DFT results

With DFT (LDA), we obtain for intermetallic LaAgGa₂Al (#44) a mean atomic volume of 19.7 Å³ per atom.
Calculations on NaH₂I (#59) with DFT-r2SCAN (remark: doubtful: two programs disagree under PBEsol) yield a mean atomic volume of 26.5 Å³ per atom.
Calculations on NbSnPtS₆ (niobium tin platinum sulfide) (#156) with HSE06+D3(BJ) yield a mean atomic volume of 19.0 Å³ per atom.
Calculations on intermetallic Nb₂Ga (#139) with DFT-r2SCAN yield a mean atomic volume of 17.1 Å³ per atom.
Experimentally, ZrO2 (P21/c) at ambient pressure has a volume of 11.88 Å³/atom (diffraction). Calculations on anatase-type zirconium(IV) oxide (at p = 8 GPa) with DFT-HSE06 yield a mean atomic volume of 13.7 Å³ per atom.
As measured, RuAl (Pm-3m) has a volume of 13.39 Å³/atom (diffraction). Calculations on CsCl-type ruthenium monoaluminide with DFT-r2SCAN yield a mean atomic volume of 13.3 Å³ per atom.
Calculations on CsZnI₃ (cesium zinc iodide) (#36) (at p = 6 GPa) with DFT-r2SCAN yield a mean atomic volume of 33.7 Å³ per atom.
With r2SCAN+D3(BJ), we obtain for Ga₃AlNAs₃ (#6) a mean atomic volume of 18.9 Å³ per atom.
Calculations on Hf₂ZrN (hafnium zirconium nitride) (#71) with PET-OMat-S (machine-learned potential) yield a mean atomic volume of 17.7 Å³ per atom.
With r2SCAN+SOC, we obtain for HfZr3Ge4Sb4 (I4mm) a mean atomic volume of 21.1 Å³ per atom.
Calculations on intermetallic FeIr₇ (#225) (at p = 10 GPa) with DFT-PBEsol (remark: not the ground state) yield a mean atomic volume of 13.4 Å³ per atom.
When Si2N2O (Cmc21) is measured, the volume is 11.76 Å³/atom (diffraction). With DFT-PBEsol, we obtain for sinoite (disilicon dinitride oxide) a mean atomic volume of 12.0 Å³ per atom.
With MACE-MPA-0 (machine-learned potential), we obtain for Ni₂ZnSb (nickel zinc antimonide) (#225) a mean atomic volume of 14.3 Å³ per atom.
With PET-OMat-S+D3(BJ) (machine-learned potential), we obtain for AlSBr (C2/m) a mean atomic volume of 25.4 Å³ per atom.
Calculations on RbNaPtC₂ (rubidium sodium platinum carbide) (#156) with DFT-r2SCAN yield a mean atomic volume of 23.3 Å³ per atom.
With HISS, we obtain for Re₃Si (rhenium silicide) (#223) a mean atomic volume of 13.9 Å³ per atom.